Calculated properties

Task: estimate the PET-MAD-S 1.6 (machine-learned potential) result for FrAgSnCl2F4 (C2, No. 5) (+1.6% biaxial strain parallel to (001)).
Answer: volume per atom 25.5 Å^3/atom

Task: estimate the DFT (PBEsol) result for GdNi5 (P6/mmm, No. 191).
Answer: volume per atom 13.1 Å^3/atom
Experiment gives it a volume of 13.79 Å³/atom (diffraction).

Q: What does DFT (PBEsol) give for VW2Si6 (Immm, No. 71) (-0.8% uniaxial deformation along [100])?
A: The volume per atom is 13.1 Å^3/atom.

Q: What does vdW-DF give for C4H8N2O4 (C2/m)?
A: The volume per atom is 9.7 Å^3/atom.
Experiment gives it a volume of 9.35 Å³/atom (diffraction).